As measured, unstrained Co3S4 (Fd-3m) has a volume of 14.84 Å³/atom (diffraction). We ran PBEsol on tricobalt tetrasulfide (Co3S4) [#227] (-1.5% uniaxial strain along [001]) and found that its average volume per atom is 13.6 A^3/atom.

Measurements on AsS (P21/c) find a volume of 24.99 Å³/atom (293 K, diffraction). We ran PBEsol on arsenic monosulfide (AsS) [#225] and found that its average volume per atom is 18.8 A^3/atom.

We ran r²SCAN on Mo2W [#164] and found that its average volume per atom is 15.7 A^3/atom.

When Ba4SbNbS8 [#12] is calculated with PBE, the average volume per atom is 28.1 A^3/atom.

Experimentally, MgO (Fm-3m) has a volume of 9.35 Å³/atom (300 K, diffraction). When wurtzite magnesium oxide [#186] is calculated with MACE-MPA-0 (machine-learned potential), the average volume per atom is 12.1 A^3/atom.

In experiments on CaTiO3 (Pnma), the volume is 11.18 Å³/atom (298 K, diffraction). We ran r²SCAN on calcium titanate (CaTiO3) [#38] and found that its average volume per atom is 11.6 A^3/atom.

We ran SCAN on Ga2AlPAs2 [P3m1] and found that its average volume per atom is 21.9 A^3/atom.

We ran PET-OMat-S (machine-learned potential) on Al2GaIn3N6 [#156] (+1.6% uniaxial strain along [11-20]) and found that its average volume per atom is 13.6 A^3/atom.

We ran rev-vdW-DF2 on ReSeTe [P-6m2] and found that its average volume per atom is 22.8 A^3/atom.

We ran PBEsol on Al3GaP2As2 [#156] and found that its average volume per atom is 21.6 A^3/atom.

We ran PET-OMAD-S (machine-learned potential) on TeSe2 [#96] and found that its average volume per atom is 29.0 A^3/atom.

When Zn2SO [#8] is calculated with PBEsol, the average volume per atom is 15.1 A^3/atom.

When GaAl2P3 [#44] is calculated with GFN1-xTB (tight binding), the average volume per atom is 21.7 A^3/atom.

Measurements on unstrained HgCdO2 (C2/m) find a volume of 15.04 Å³/atom (diffraction). We ran PET-OMat-S (machine-learned potential) on HgCdO2 [#123] (-1.5% biaxial strain in the (001) plane) and found that its average volume per atom is 14.3 A^3/atom.

When IrRu2MoO8 [#35] is calculated with PET-OMat-S (machine-learned potential), the average volume per atom is 11.0 A^3/atom.

We ran PET-OMat-S (machine-learned potential) on HfAl2CaO6 [#44] (at 12 GPa) and found that its average volume per atom is 9.6 A^3/atom.